DFT results

ordered Zn$_{0.25}$Cd$_{0.75}$Se [P$\bar{4}$3m] by PET-OMat-S (machine-learned potential) => formation energy -0.64 eV/atom
SnBiSbTe$_4$, 2D sheet by GGA-PBEsol => hole mass (harmonic mean over directions) 0.462 m_e
W$_2$Cr [P$\bar{3}$m1] by MACE-MPA-0 (machine-learned potential) => elastic constant C11 274.1 GPa, elastic constant C12 262.7 GPa, elastic constant C13 200.2 GPa, elastic constant C33 363.3 GPa, elastic constant C44 -22.63 GPa
Sr$_2$ZrSnO$_6$ [I4/m] by optB88-vdW => mean electron effective mass 0.47 m_e
NaAs [P2$_1$2$_1$2$_1$] by HSE => computed smallest direct gap 1.262 eV
PdAg$_3$ [I4/mmm], +3% uniaxial strain along [001], other dimensions held by GGA-PBE (remark: without LO-TO splitting) => highest zone-center phonon frequency 157 cm-1
ZrWN$_2$ [P4/mmm], at 1.5 GPa by PET-OMat-S (machine-learned potential) => volume 11.1 Å³/atom
ordered Ge$_{0.25}$Si$_{0.75}$O$_2$ [P3], -0.5% biaxial strain in the (0001) plane by GGA-PBE => hole mass (harmonic mean over directions) 1.937 m_e, energy relative to the unstrained cell 0.261 meV/atom, mean in-plane stress, positive in tension -0.354 GPa
aluminum niobate [Pbcn], +2.4% biaxial strain in the (001) plane, other dimensions held by r²SCAN (remark: without LO-TO splitting) => highest zone-center phonon frequency 807 cm-1
ZrPtS4 [P2/m], +2% uniaxial strain along [010] by PBE+D3(BJ) (remark: doubtful: the result may have an error that comes from the set-up or the analysis) => mean electron effective mass 0.43 m_e
WMoO6 [P4cc], -1.5% biaxial strain in the (001) plane by PBE0@PBE => computed smallest direct gap 3.223 eV
germanium dioxide [C2/c], +1.6% biaxial strain in the (001) plane by GGA-PBE => volume 17.0 Å³/atom; vs lab value: unstrained GeO2 (P42/mnm): volume 9.26 Å³/atom (diffraction)
Si3C [R3m] by GFN1-xTB (tight binding) => density of states at the Fermi level 0.101 states/eV per atom
Ba$_2$ScTaO$_6$ [Pmm2] by MACE-MPA-0 (machine-learned potential) => lowest optical phonon at the zone centre (negative if imaginary) -90.89 cm⁻¹
Cd$_3$InAlO$_6$ [R3m] by r²SCAN => mean electron effective mass 0.15 m_e
ordered ZnTe$_{0.25}$Se$_{0.75}$ [P$\bar{4}$3m] by PET-OMat-S+D3(BJ) (machine-learned potential) => volume 24.0 Å³/atom
ScSi$_3$ [Pm$\bar{3}$m] by optB86b-vdW => longitudinal speed of sound in a polycrystal 6.652 km/s, transverse speed of sound in a polycrystal 3.540 km/s, elastic Debye temperature 471.8 K
SnGe [C2/m], +1.5% biaxial strain in the (010) plane by GGA-PBE => volume 24.4 Å³/atom
Hg2AsI [R3m], +0.8% biaxial strain in the (0001) plane by GGA-PBEsol => volume 33.8 Å³/atom
ZnO [F-43m] by rev-vdW-DF2 => bulk modulus 137 GPa; vs lab value: ZnO (P63mc): bulk modulus 143 GPa
distrontium ruthenate [Fmmm] by r²SCAN => density of states within about 0.4 eV of the Fermi level 0.464 states/eV per atom
Rb2K3Cl5 [C2/m], +2% biaxial strain in the (001) plane, other dimensions held by GGA-PBEsol (remark: doubtful) => hole mass (harmonic mean over directions) 1.418 m_e
Ta$_2$SiN [P4/mmm] by TPSS => density of states within about 0.2 eV of the Fermi level 0.522 states/eV per atom, mean Fermi velocity 6.362 10⁵ m/s
ZrV$_5$CN$_5$ [P3m1] by GGA-PBEsol => density of states within about 0.4 eV of the Fermi level 0.459 states/eV per atom